According to r2SCAN+rVV10, LiPS4 (C2/m) has an energy of formation of -0.54 eV per atom.

At the DFT-r2SCAN level, HfNb3Ga2C2 (P3m1) shows an energy of formation of -0.67 eV per atom.

At the DFT-r2SCAN level, Ba4CdGa (P4/mmm) shows an energy of formation of -0.29 eV per atom.

According to DFT-PBEsol, Cs2Au3TlSb2 (P-3m1) has an energy of formation of -0.25 eV per atom.

According to DFT-r2SCAN, Ti2Nb7S (Amm2) has an energy of formation of -0.30 eV per atom.

At the DFT-r2SCAN level, ZnInAlO4 (R3m) shows an energy of formation of -2.29 eV per atom.

At the DFT-r2SCAN level, NaHg (Cmcm) shows an energy of formation of -0.27 eV per atom. When NaHg (Cmcm) is measured, the formation enthalpy is -46.02 kJ/mol (291 K, thermochemical data quoted from Bichowsky and Rossini).

According to r2SCAN+rVV10, Th2AlH4 (I4/mcm) has an energy of formation of -0.52 eV per atom.

At the DFT-PBEsol level, WSiO4 (C2/m) shows an energy of formation of -2.35 eV per atom.

At the DFT-HSE06 level, ThMgAsN (P4/nmm) shows an energy of formation of -1.41 eV per atom.

According to r2SCAN+rVV10, Sr3As11P3 (P1) has an energy of formation of -0.42 eV per atom.

At the DFT-r2SCAN level, H3AsO3 (R-3) shows an energy of formation of -1.08 eV per atom.